PET-OMAD-S (machine-learned potential) predicts that ordered Sc0.5Al0.5N [R-3m] (remark: without LO-TO splitting) has an ω_max(Γ) of 675 cm-1. MACE-MPA-0 (machine-learned potential) predicts that TaCo2Al [P4/mmm] (remark: doubtful: it relaxed to a cell whose proportions differ from the given one's by over 8%) has a softest optical mode frequency at q = 0 (negative if unstable) of 105.1 cm-1. DFT (PBE) gives Al4La [I4/mmm] (at the lattice parameters of SrAl4) an electronic density of states near the Fermi level (within about 0.2 eV) of 0.529 states/eV per atom. PET-OMat-S (machine-learned potential) gives MgZnO2 [P-6m2] (-2% uniaxial strain along [1-100]) (remark: without LO-TO splitting) an ω_max(Γ) of 503 cm-1. DFT (PBEsol) gives AlTi [I4_1/amd] a bulk modulus B0 of 118 GPa. Measurements on AlTi (γ, P4/mmm) find a bulk modulus of 111 GPa. PW91 gives Pt2Al3 [P-3m1] (+3% biaxial strain in the (0001) plane) a cell volume per atom of 17.0 Å3/atom. HSEsol predicts that ordered CuIn0.5Al0.5O2 [R-3m] has a computed minimum direct band gap of 3.269 eV. EAM (force field) gives Au [Fm-3m] a cell volume per atom of 17.0 Å3/atom. When it is measured, the volume is 16.96 Å³/atom (diffraction). DFT (PBE) predicts that WSiC2 [P6_3mc] has an electronic density of states near the Fermi level (within about 0.2 eV) of 0.347 states/eV per atom. PET-MAD-S 1.6 (machine-learned potential) gives SbPS4 [I-4] a cell volume per atom of 25.3 Å3/atom. Experiment gives SbPS4 (P-1) a volume of 25.58 Å³/atom (293 K, diffraction). DFT (PBEsol) predicts that ZrO2 [P42/nmc] (+2% uniaxial strain along [110]) has a softest optical mode frequency at q = 0 (negative if unstable) of 93.12 cm-1, a mean κ_lat (T = 300 K) of 4.457 W/m-K, a basal-plane (⊥ c) lattice thermal conductivity at T = 300 K of 4.902 W/m-K, a c-axis phonon thermal conductivity κph at T = 300 K of 3.566 W/m-K and an isotopically pure lattice thermal conductivity κ_pure at 300 K, averaged over x, y and z of 4.468 W/m-K. Measurements on unstrained ZrO2 (P42/nmc) find a thermal conductivity of 2.3 W/(m K) (TZP ceramic). MACE-MPA-0+D3(BJ) (machine-learned potential) predicts that 2H-SnS2 [P-3m1] (biaxially strained by -0.8% in the (0001) plane) has a cell volume per atom of 22.0 Å3/atom. PET-MAD-S 1.6 (machine-learned potential) gives A15 PbNb3 an E_form of 0.02 eV/atom. In experiments on it, the formation enthalpy is -41.6 kJ/mol (high-temperature direct synthesis calorimetry). PW91 gives SnGaSrH [P3m1] a computed minimum direct band gap of 0.355 eV. PET-OMat-S (machine-learned potential) gives Ta2ZrC3 [P-3m1] a cell volume per atom of 11.8 Å3/atom. DFT (PBEsol) gives fcc Ti (at 8 gigapascals) a cell volume per atom of 15.7 Å3/atom. Experimentally, Ti (P63/mmc) at ambient pressure has a volume of 17.64 Å³/atom (diffraction). PET-OMAD-S (machine-learned potential) predicts that ordered InP0.5Sb0.5 [P3m1] has an elastic stiffness c44 of 17.12 GPa, a Poisson's ratio (Hill) of 0.318, a theoretical Vickers hardness (Hv, empirical model) of 3.118 GPa, a polycrystalline longitudinal sound velocity of 3.811 km s⁻¹, an isotropic aggregate VS of 1.968 km s⁻¹ and a θD from elastic constants of 211.6 K. DFT (PBEsol) gives LaSBr [P4/nmm] a ρ_calc of 5.566 g/cm3, a nearest-neighbor distance averaged over all atoms of 2.890 Å, a lattice constant a of 4.403 Å, a c of 7.723 Å and a Br-site bond length averaged over the 12 nearest neighbours of 3.245 Å. Measurements on LaSBr (CeSI type, orthorhombic, Pbca) find a density of 4.72 g/cm³ (X-ray density). DFT (PBEsol) predicts that NbZrN [P3m1] (remark: without LO-TO splitting) has an ω_max(Γ) of 524 cm-1. PET-OMAD-S (machine-learned potential) predicts that ordered TaAs0.75P0.25 [C2] has an E_form of -0.70 eV/atom. DFT (r2SCAN) gives CaF2-type NiSi2 (at 10 gigapascals) an electron-phonon resistivity at 300 K of 10.9 μΩ cm. When NiSi2 (Fm-3m) at ambient pressure is measured, the resistivity is 50 μΩ cm. DFT (PBEsol) predicts that beta-BeO has a softest optical mode frequency at q = 0 (negative if unstable) of 180.9 cm-1, a mean κ_lat (T = 300 K) of 212.2 W/m-K, a basal-plane (⊥ c) lattice thermal conductivity at T = 300 K of 167.6 W/m-K, a c-axis phonon thermal conductivity κph at T = 300 K of 301.4 W/m-K and an isotopically pure lattice thermal conductivity κ_pure at 300 K, averaged over x, y and z of 214.2 W/m-K. Measurements on BeO (P63mc) find a thermal conductivity of 370 W/(m K) (300 K). Measurements on BeO (bromellite, P63mc) find a thermal conductivity of 370 W/(m K) (in the basal plane). Measurements on BeO (wurtzite, P63mc) find a thermal conductivity of 250 W/(m K) (ceramic). DFT (PBE) gives Na2Te [Fm-3m] (at 4 gigapascals) a computed band-gap energy of 2.46 eV. DFT (PBEsol) predicts that PbHg2 [P6/mmm] has a bulk modulus B0 of 53 GPa. rev-vdW-DF2 predicts that C15 W2Zr (biaxially strained by -1% in the (110) plane) has an electronic density of states near the Fermi level (within about 0.2 eV) of 0.460 states/eV per atom. DFT (PBEsol) gives HgRb2O2 [I4/mmm] (remark: doubtful) a mean κ_lat (T = 300 K) of 1.831 W/m-K, a c-axis phonon thermal conductivity κph at T = 300 K of 2.476 W/m-K and an isotopically pure lattice thermal conductivity κ_pure at 300 K, averaged over x, y and z of 1.838 W/m-K. r2SCAN+SOC gives AlB2N2P [P3m1] (remark: doubtful: the gap is so narrow that the bands may be inverted) a harmonic mean of the directional hole effective masses of 0.396 m_e. rSCAN predicts that ordered Si0.5Ge0.5 [P-3m1] (uniaxial strain ∥ [0001]: +3.6%) has a strain energy Es of 16.03 meV/atom and a tension-positive uniaxial stress of 6.508 GPa. DFT (PBEsol) predicts that zinc-blende CdTe [F-43m] (+1% biaxial strain in the (001) plane) has a computed minimum direct band gap of 0.554 eV. In experiments on unstrained CdTe (F-43m), the band gap is 1.5 eV (bulk). PET-OMAD-S (machine-learned potential) gives Pd2Zr [I4/mmm] a bulk modulus B0 of 153 GPa. DFT (r2SCAN) gives WTaSi4 [P4/mmm] an electronic density of states near the Fermi level (within about 0.2 eV) of 0.195 states/eV per atom, a Drude ħω_p (rms average over x, y and z) of 3.930 eV, an ωp (basal plane) of 4.534 eV, an unscreened plasma frequency along c of 2.285 eV, an orientation-averaged ρλ product of 23.02 10⁻¹⁶ Ω m² and a product of resistivity and electron mean free path in the ab plane of 17.45 10⁻¹⁶ Ω m². DFT (PBE) gives B1 RbBr a polycrystalline longitudinal sound velocity of 2.530 km s⁻¹, an isotropic aggregate VS of 1.412 km s⁻¹ and a θD from elastic constants of 133.3 K. In the lab, it shows a longitudinal speed of sound of 2.58 km/s (B1, polycrystal), a transverse speed of sound of 1.4 km/s (at 298 K) and a Debye temperature of 130 K (measured at about half the Debye temperature).